* Sn3Pb2Si (space group P3m1): DFT (LDA) formation energy per atom 0.18 eV/atom
* CuAu-ordered GaAlN2 (space group P-4m2): DFT-PBE volume per atom 11.2 A^3/atom
* monoclinic Pt2Ni2SiGe3 (space group #6), +1.12% shear strain between [001] and [010]: DFT-PBEsol theoretical E_g 0.00 eV
* ZrMo2O8, two-dimensional crystal, +3.2% uniaxial strain in its plane, at right angles to a shortest lattice vector: DFT-r2SCAN VBM depth below vacuum 9.16 eV
* orthorhombic FeCoCr4O8 (space group #44): DFT-r2SCAN net magnetic moment μ 0.07 μB/atom
* TiSeTe, sheet: DFT-PBE formation energy per atom -0.78 eV/atom
* tetragonal Y2Sc2InN5 (space group #139): DFT-PBE formation energy per atom -1.33 eV/atom
* tetragonal Sr2MnN2F2 (space group #139), at 10 GPa: DFT-PBEsol unit-cell parameter a 3.629 angstrom, lattice parameter c 13.49 angstrom, crystal density 5.536 g cm⁻³, average nearest-neighbour interatomic distance 2.158 angstrom, mean distance between the manganese site and the 6 closest atoms 2.057 angstrom
* tetragonal Ta5Ge3 (space group #140), +1% biaxial strain in the (001) plane: MS2 density of states N(E) averaged over approximately E_F ± 0.4 eV 0.382 states/eV per atom
* monoclinic Ag2CuSn (space group #11): DFT-r2SCAN unit-cell parameter a 4.911 angstrom, unit cell dimension b 4.565 angstrom, lattice parameter c 6.184 angstrom, crystal density 9.535 g cm⁻³, average nearest-neighbour interatomic distance 2.754 angstrom, conventional unit cell angle β 90.01 deg
* orthorhombic Ni4Pt2Si3 (space group #38), +1% uniaxial strain along [010], other dimensions held: DFT-PBE density of states N(E) averaged over approximately E_F ± 0.2 eV 0.249 states/eV per atom, E(ε) − E(0) 1.046 meV per atom, applied uniaxial stress (σ > 0 for tension) 2.786 GPa
* trigonal TiO2 (space group #154), -1.6% biaxial strain in the (0001) plane: DFT-PBE theoretical E_g 3.35 eV [lab value: unstrained TiO2 (phase not stated): band gap 3.0 eV (298 K)]
* orthorhombic Ni3Pd (space group #65), at 8 GPa: DFT-PBE volume per atom 11.9 A^3/atom
* InGaN2 (space group R-3m): MACE-MPA-0 (machine-learned potential) formation energy per atom 0.15 eV/atom
* Mg2AsBr (space group R3m): PET-OMat-S+D3(BJ) (machine-learned potential) bulk modulus B_0 29 GPa
* orthorhombic LiAlNb2O6 (space group #25), at 6 GPa: DFT-r2SCAN unit-cell parameter a 2.935 angstrom, unit cell dimension b 9.438 angstrom, lattice parameter c 3.961 angstrom, crystal density 4.778 g cm⁻³, average nearest-neighbour interatomic distance 1.842 angstrom, shortest Li nearest-neighbour distance 2.150 angstrom
* cubic Ba2ZrSnO6 (space group #225): revTPSS (remark: doubtful: it includes the strain energy of another functional's geometry) formation energy per atom -2.89 eV/atom
* orthorhombic Ge2CSe6 (space group #21): DFT-PBEsol crystal density 3.963 g cm⁻³, average nearest-neighbour interatomic distance 2.176 angstrom, unit-cell parameter a 6.317 angstrom, unit cell dimension b 12.13 angstrom, lattice parameter c 6.904 angstrom, first-shell ⟨d⟩ at the Se site 2.198 angstrom
* rhombohedral NaY2FeO6 (space group #148): DFT-PBEsol highest spin moment of any atom 2.333 μB
* ZnFe2Se4 (space group Fd-3m), spins alternating (001) planes: DFT-PBE density of states N(E) averaged over approximately E_F ± 0.4 eV 0.882 states/eV per atom, spin polarisation of the electronic states near the Fermi level 3.72 %, highest spin moment of any atom 1.323 μB, relative energy vs. the run started from ferromagnetic order -18.56 meV per Fe atom
* tetragonal TiTaNbCo9 (space group #99): PW91 formation energy per atom -0.20 eV/atom
* orthorhombic SiC (space group #44): SevenNet-0 (machine-learned potential) (remark: without LO-TO splitting) highest optical phonon frequency at Γ 940 cm-1 [lab value: SiC (3-layer polytype, F-43m): highest zone-centre phonon 795 cm⁻¹ (Raman)]
* tetragonal Li2MnF6 (space group #136): PBE+U theoretical E_g 3.11 eV
* NaCl-type SrSe: DFT (LDA) Voigt-Reuss-Hill Poisson ratio ν_VRH 0.241, longitudinal acoustic velocity (polycrystalline average) 4.372 km/s, transverse acoustic velocity v_T in polycrystalline form 2.553 km/s, Debye temperature derived from elastic moduli 274.8 K
* trigonal SnGe (space group #156), on the lattice of InSn: DFT-r2SCAN average nearest-neighbour interatomic distance 2.884 angstrom, mean distance between the germanium site and the 12 closest atoms 3.091 angstrom
* rhombohedral MnTi2SnO6 (space group #146), +1.5% biaxial strain in the (0001) plane, other dimensions held: DFT-PBEsol theoretical E_g 1.52 eV
* AlGa3N4 (space group Cm), Cm order with 46% unlike pairs: DFT-PBEsol configurational energy relative to the ordered Cm structure containing 42% unlike pairs -0.849 meV per atom
* pyrite-type RuS2 (space group #205), +1.5% biaxial strain in the (001) plane: HSE06@PBE theoretical E_g 1.70 eV [lab value: unstrained RuS2 (Pa-3): band gap 1.3 eV]
* monoclinic In2GaAlO6 (space group #8): HSE06@PBE theoretical E_g 2.99 eV
* tetragonal Al2AsSb (space group #115), +2% uniaxial strain along [110]: GW (G0W0@PBE) theoretical E_g 1.13 eV
* monoclinic GaAlSe3 (space group #8): MACE-MPA-0 (machine-learned potential) volume per atom 23.1 A^3/atom
* orthorhombic WMo3Ir2Pt2 (space group #25): RPBE theoretical E_g 0.00 eV